DFT results

formula, space group, functional, volume per atom [Å^3/atom], experiment
rhombohedral Te₃Se₅O₁₈, R3, MACE-MPA-0+D3(BJ) (machine-learned potential), 14, -
hexagonal hafnium silicate, P6₃mc, PBEsol, 23, HfSiO4 (I41/amd): volume = 10.73 Å³/atom (diffraction)